[rev-vdW-DF2] Al4CoRh2 [R-3m, rhombohedral]: DOS within ~0.2 eV of EF = 0.574 states/eV per atom
[MS-PBEl] ZnAuZrMg [F-43m, cubic]: DOS within ~0.2 eV of EF = 0.396 states/eV per atom, mean Fermi speed = 5.876 10⁵ m/s
[r2SCAN+D3(BJ)] Cu4Zn5 [I4/mmm, tetragonal], at 12 GPa: DOS within ~0.2 eV of EF = 0.192 states/eV per atom
[mBEEF] Al5Mg [P-6m2, hexagonal]: DOS within ~0.2 eV of EF = 0.418 states/eV per atom
[GAM] La2CdCu [P4/mmm], on the lattice of La2AgCu: DOS within ~0.2 eV of EF = 1.355 states/eV per atom, mean Fermi speed = 2.454 10⁵ m/s, direction-averaged Drude plasma frequency = 3.391 eV, ωp (basal plane) = 3.428 eV, Drude plasma frequency for light polarized along c = 3.316 eV, direction-averaged ρλ = 13.63 10⁻¹⁶ Ω m²
[DFT-HSE06] Ga2Ni3Mn [P-3m1, trigonal], -0.75% biaxial strain in the (0001) plane: DOS within ~0.2 eV of EF = 0.409 states/eV per atom, DOS spin polarization near EF = -47.82 %, max. atomic spin moment ms = 4.179 Bohr magnetons
[DFT-PBEsol] AlAg2La2 [Immm, orthorhombic], on the lattice of Ca2Ag2Al: DOS within ~0.2 eV of EF = 1.018 states/eV per atom
[TM] Mo2TiTaSi4 [Pm, monoclinic]: DOS within ~0.2 eV of EF = 0.483 states/eV per atom
[DFT-PBEsol] Ir7Fe [Fm-3m, cubic] (remark: not the ground state; doubtful): DOS within ~0.2 eV of EF = 1.074 states/eV per atom
[DFT-HSE06] NiAl3 [C2/m], +1% uniaxial strain along [100] (remark: doubtful: it relaxed to a cell whose proportions differ from the given one's by over 8%): DOS within ~0.2 eV of EF = 0.299 states/eV per atom, mean Fermi speed = 8.913 10⁵ m/s, E_strained − E_unstrained = 0.975 meV atom⁻¹, uniaxial normal stress (compression negative) = 1.780 GPa
[rev-vdW-DF2] AlPtSr2 [R3m, rhombohedral], +2% uniaxial strain along [11-20], other dimensions held: DOS within ~0.2 eV of EF = 0.822 states/eV per atom, mean Fermi speed = 4.150 10⁵ m/s
[SOGGA11] PbFe6Si [P4/mmm, tetragonal]: DOS within ~0.2 eV of EF = 0.941 states/eV per atom, DOS spin polarization near EF = -38.43 %, max. atomic spin moment ms = 2.647 Bohr magnetons
[DFT-HSE06] CaInN [P4/nmm], on the lattice of SrInN: DOS within ~0.2 eV of EF = 0.114 states/eV per atom
[OFR2] RhIr [P-6m2, hexagonal]: DOS within ~0.2 eV of EF = 1.421 states/eV per atom, mean Fermi speed = 4.246 10⁵ m/s
[DFT-r2SCAN] GaCu3Ba2 [Pmm2, orthorhombic]: DOS within ~0.2 eV of EF = 0.636 states/eV per atom
[TM] AgPtW [P4/nmm, tetragonal], -2.4% biaxial strain in the (001) plane: DOS within ~0.2 eV of EF = 0.483 states/eV per atom, E_strained − E_unstrained = 24.46 meV atom⁻¹, mean in-plane stress σ∥ (positive = tensile) = -9.652 GPa
[HLE17] HfGeN2O [I4mm, tetragonal], on the lattice of HfZrN2O: DOS within ~0.2 eV of EF = 0.071 states/eV per atom
[DFT-HSE06] NbTi2Sb [P4/mmm, tetragonal]: DOS within ~0.2 eV of EF = 0.608 states/eV per atom, mean Fermi speed = 3.981 10⁵ m/s
[MS-B86bl] Nb2C [P-3m1], +0.8% biaxial strain in the (10-10) plane: DOS within ~0.2 eV of EF = 0.384 states/eV per atom, mean Fermi speed = 3.243 10⁵ m/s, E_strained − E_unstrained = 1.903 meV atom⁻¹, mean in-plane stress σ∥ (positive = tensile) = 2.820 GPa
[r2SCAN+rVV10] GaPtF6 [C2/m, monoclinic] (remark: doubtful: the average over energy may be far from the value at the Fermi level itself, and can even change the other way): DOS within ~0.2 eV of EF = 0.683 states/eV per atom
[SG4] TaNb2Rh3 [P4/mmm]: DOS within ~0.2 eV of EF = 0.790 states/eV per atom
[DFT (LDA)] 1T-TiSe2 [P-3m1, trigonal], +3% shear strain between [1-100] and [0001]: DOS within ~0.2 eV of EF = 0.342 states/eV per atom, mean Fermi speed = 3.646 10⁵ m/s
[DFT-r2SCAN] Pt3ScMg2 [P4/mmm, tetragonal]: DOS within ~0.2 eV of EF = 0.284 states/eV per atom
[LAK] TaGeSi [P4/mmm]: DOS within ~0.2 eV of EF = 0.248 states/eV per atom
[LAK] FeCo2Si [Fm-3m, cubic], -1.2% uniaxial strain along [001]: DOS within ~0.2 eV of EF = 0.143 states/eV per atom, DOS spin polarization near EF = 94.62 %, max. atomic spin moment ms = 3.124 Bohr magnetons; vs experiment: unstrained FeCo2Si (L2_1 full Heusler, Fm-3m): ordered moment = 2.6 μB (for Fe, 300 K, XMCD at L2)
[DFT-HSE06] Zn2Cu4Ca [I4/mmm, tetragonal]: DOS within ~0.2 eV of EF = 0.251 states/eV per atom
[DFT-PBEsol] AlHfPd2 [P4/mmm]: DOS within ~0.2 eV of EF = 0.675 states/eV per atom, mean Fermi speed = 4.573 10⁵ m/s, Voigt–Reuss–Hill shear modulus = 42.23 GPa, polycrystalline Young's modulus (Hill) = 116.8 GPa, elastic constant C11 = 173.1 GPa, elastic constant C12 = 157.8 GPa
[SG4] ZrAlN2 [I41/amd]: DOS within ~0.2 eV of EF = 0.229 states/eV per atom
[vdW-DF3-opt1] Cu7Te [Fm-3m, cubic]: DOS within ~0.2 eV of EF = 0.392 states/eV per atom, Voigt–Reuss–Hill shear modulus = 27.87 GPa, polycrystalline Young's modulus (Hill) = 78.21 GPa, elastic constant C11 = 150.2 GPa, elastic constant C12 = 126.5 GPa, elastic constant C44 = 48.72 GPa
[r2SCAN+SOC] Ga3ZrHf2 [Cmmm, orthorhombic], +1.5% biaxial strain in the (001) plane: DOS within ~0.2 eV of EF = 0.626 states/eV per atom, E_strained − E_unstrained = 4.642 meV atom⁻¹, mean in-plane stress σ∥ (positive = tensile) = 2.641 GPa
[optB88-vdW] Ir2LaB2N [I4/mmm, tetragonal]: DOS within ~0.2 eV of EF = 0.172 states/eV per atom
[r2SCAN+D3(BJ)] Sc2S [P4/nmm, tetragonal]: DOS within ~0.2 eV of EF = 0.677 states/eV per atom